Calculated properties

Formula & Symmetry & expt. & Functional & V/N [Å³ per atom] \\
\hline
Mn$_4$O$_{12}$P$_3$Rb & Pnnm, orthorhombic & volume = 13.31 Å³/atom (diffraction) & r2SCAN+U & 13.4 \\